First-principles data

NbSn2Se6 (No. 12), under an applied pressure of 1 GPa by LAK -> calculated band gap 0.00 eV
Th4N2Bi2SO (No. 21) by LDA (VWN) -> calculated band gap 0.18 eV
Si2S3 (No. 148) by OFR2 -> calculated Eg^dir 0.924 eV
SnGe (P63mc) by r²SCAN -> volumetric mass density 5.530 g/cm³, mean nearest-neighbour (NN) spacing 2.649 Å, lattice parameter a 4.317 Å, cell length c 7.119 Å, minimum distance from Sn to any other atom 2.649 Å
InGa5P2Sb4 (No. 156), lattice fixed to that of InGa5P2As4 by N12 -> N(E) within ~0.4 eV of EF 0.102 states/eV per atom
Hf2TiSSe5 (No. 156), under biaxial strain of +1.5% in the (0001) plane by HSE06+D3 -> out-of-plane strain normal to (0001) -0.536 %
Ge2ZnO3 (No. 11), lattice fixed to that of Sn2ZnO3 by r²SCAN0 -> calculated band gap 3.30 eV
Hf5Al2N3 (No. 166) by SOGGA -> N(E) within ~0.2 eV of EF 0.332 states/eV per atom
BaMg5Ni2 (No. 71) by MACE-MPA-0 (machine-learned potential) -> isotropic shear modulus μ (Hill approximation) 20.71 GPa, Young's modulus E in the Hill approximation 51.91 GPa, VRH Poisson's ratio 0.253, polycrystalline longitudinal sound velocity 4.302 km s⁻¹, transverse sound velocity vt of the polycrystalline aggregate 2.473 km s⁻¹, Debye temperature ΘD from the average sound velocity 287.3 K
CrCdO2 (R-3m) by PBEsol -> E_f -1.50 eV/atom
GdAuOSe (No. 129) by r²SCAN (remark: without LO-TO splitting) -> top zone-centre optical mode 484 1/cm
bcc Fe (No. 229), under biaxial strain of +1% in the (110) plane by LDA -> magnetization M 2.03 μB/atom [measured: unstrained Fe (Im-3m): saturation moment per atom 2.22 μB (from saturation magnetisation)]
karrooite (MgTi2O5) (No. 63) by HSE06 -> mean atomic volume 11.3 Å³/atom [measured: volume 11.37 Å³/atom (diffraction)]
ScTi2CrO6 (No. 146) by PBEsol (remark: doubtful) -> magnetization M 0.10 μB/atom
Mn2PtNi9 (P4/mmm) by PBEsol -> N(E) within ~0.4 eV of EF 1.351 states/eV per atom, spin polarisation of the electronic states near the Fermi level -9.28 %, largest atomic spin magnetic moment 3.112 μ_B
15R-ZnS by PBEsol -> calculated band gap 2.11 eV [measured: ZnS (sphalerite, F-43m): band gap 3.54 eV (298 K)]
RuPd3Ge4 (Pm), +3% biaxial strain in the (001) plane by revTPSS -> calculated band gap 0.00 eV
Sc2HfN3 (No. 164) by PET-OMAD-S (machine-learned potential) -> C44 175.7 GPa, VRH Poisson's ratio 0.182, polycrystalline longitudinal sound velocity 7.581 km s⁻¹, transverse sound velocity vt of the polycrystalline aggregate 4.726 km s⁻¹, Debye temperature ΘD from the average sound velocity 692.9 K
HNiOF (No. 160), spin-parallel state by r²SCAN -> largest atomic spin magnetic moment 1.723 μ_B
HgFeC4N4S4 (I-4) by HSE06 -> magnetization M 0.29 μB/atom
RbCuAg2Se2 (No. 12) by HSE06 -> calculated Eg^dir 2.926 eV, directionally averaged hole effective mass (harmonic mean) 0.677 m0
CuAlF4 (No. 215), under an applied pressure of 2 GPa by GW (G0W0 from LDA) -> calculated band gap 4.11 eV
Mn3FeNi12 (No. 229) by MACE-MPA-0 (machine-learned potential) -> mean atomic volume 11.4 Å³/atom
W3VSe8 (No. 187) by r²SCAN+rVV10 -> largest atomic spin magnetic moment 1.110 μ_B